Computed values

We ran PBEsol on Si3C2Ge (Cm) (at 6 GPa) and found that its volume is 13 Å³ per atom.
When InAuSe (P4/mmm, #123) is calculated with SevenNet-l3i5 (machine-learned potential), the lowest optical phonon at the zone centre (negative if imaginary) is -29.62 cm⁻¹.
Measurements on ZrO2 (P21/c) find a = 5.148, b = 5.203, c = 5.316 Å (on the paper's own axes). Measurements on unstrained ZrO2 (baddeleyite, P21/c) find a density of 5.85 g/cm³. We ran PBE on monoclinic ZrO₂ (P2₁/c, #14) (+1.5% equibiaxial strain in (001)) and found that its lattice constant a is 5.269 Å, its lattice constant b is 5.324 Å, its lattice constant c is 5.320 Å, its density is 5.575 g/cm³, its mean distance to the nearest neighbour is 2.119 Å and its shortest distance from Zr to its first shell of neighbours is 2.086 Å.
We ran CHGNet 0.3.0 (machine-learned potential) on ScGaZnO₄ (R3m, #160) (remark: without LO-TO splitting) and found that its highest zone-center phonon is 596 cm⁻¹.
When HfZrNbN₃ (P3m1, #156) (uniaxial strain ε = +1.5% along [0001]) is calculated with PBEsol, the volume is 11 Å³ per atom.
When Al4SbAs3 (P-43m) (+0.75% biaxial strain in the (001) plane) is calculated with PET-OMAD-S+D3(BJ) (machine-learned potential), the energy relative to the unstrained cell is 0.793 meV/atom and the mean in-plane stress, positive in tension is 0.698 GPa.
We ran PBEsol on NaCl-type SnSb and found that its bulk modulus is 60 GPa.
We ran PBE+D3(BJ) on Zr5S8Se2 (P-3m1) (on the lattice of Sn5S8Se2) and found that its mean distance to the nearest neighbour is 2.585 Å and its mean distance from the Zr site to its 6 nearest neighbours is 2.594 Å.
When unstrained Zn3P2O8 (monoclinic) is measured, the density is 4 g/cm³ (288 K). We ran PBEsol on gamma-Zn3P2O8 (P21/c) (+1% uniaxial strain along [010]) and found that its lattice constant a is 5.023 Å, its lattice constant b is 8.530 Å, its lattice constant c is 8.640 Å, its density is 3.986 g/cm³, its mean distance to the nearest neighbour is 1.639 Å and its shortest distance from Zn to its first shell of neighbours is 1.931 Å.
When Nb2W2Se5Te3 (P3m1) is calculated with rSCAN (remark: doubtful: it includes the strain energy of another functional's geometry), the formation energy is -0.6 eV per atom.
When CdHg4ZnS6 (Cm) is calculated with Stillinger-Weber (force field) (remark: without LO-TO splitting), the highest zone-center phonon is 411 cm⁻¹.
Experimentally, unstrained TiNBr (Pmmn) has a volume of 18.26 Å³/atom (diffraction). We ran PET-OMAD-S+D3(BJ) (machine-learned potential) on alpha-TiNBr (-0.75% equibiaxial strain in (001)) and found that its volume is 17 Å³ per atom.
When Cs₂PtF₆ (P-3m1, #164) is calculated with PBE, the computed band gap is 2.6 eV.
When ZrTiS₄ (P2/c, #13) is calculated with r²SCAN, the volume is 22 Å³ per atom.
We ran HSE06@PBE on an atomically thin sheet of HfSSe (uniaxial ε = +1.6% along the shortest lattice translation) and found that its electron affinity is 4.6 eV.
When BaCaNb₂O₆ (P4/mmm, #123) is calculated with revPBE, the computed band gap is 0.0 eV.
When SrNbSbS₆ (P312, #149) (+3% strain along [0001], no Poisson relaxation) is calculated with PBEsol, the energy relative to the unstrained cell is 2.572 meV/atom and the uniaxial stress, positive in tension is 1.124 GPa.
We ran PBEsol on Fe₂PtPd₃Ni₂ (Pmm2, #25) (+1.6% equibiaxial strain in (001)) and found that its computed band gap is 0.0 eV.
When CuTa (Pm-3m, #221) is calculated with PET-OMat-S (machine-learned potential), the bulk modulus is 185 GPa.
Measurements on PtSi (Pnma) find a = 5.577 Å (diffraction, on the paper's own axes). Measurements on unstrained PtSi (MnP type, Pnma) find a density of 12.4 g/cm³. We ran PBEsol on MnP-type PtSi (uniaxial strain ε = +2% along [100]) and found that its lattice constant a is 5.696 Å, its lattice constant b is 3.577 Å, its lattice constant c is 5.889 Å, its density is 12.35 g/cm³, its mean distance to the nearest neighbour is 2.432 Å and its shortest distance from Pt to its first shell of neighbours is 2.432 Å.
When LaBiAl₂O₆ (P4₂/mcm, #132) is calculated with PBE+D3(BJ) (remark: doubtful: it includes the strain energy of another functional's geometry), the energy relative to the I-42m order is 1.109 meV/atom.
We ran PBE on Li₈NbO₆ (R-3, #148) (remark: doubtful) and found that its density of states within about 0.4 eV of the Fermi level is 0.311 states/eV per atom.
We ran PBEsol on Ba₂SnTiO₆ (Fm-3m, #225) (uniaxial strain ε = -1% along [110]) (remark: doubtful) and found that its hole mass (harmonic mean over directions) is 1.040 m_e.
We ran PBEsol on In₂GaAl₂P₅ (R3m, #160) (uniaxial strain ε = +3.6% along [1-100]) and found that its volume is 23 Å³ per atom.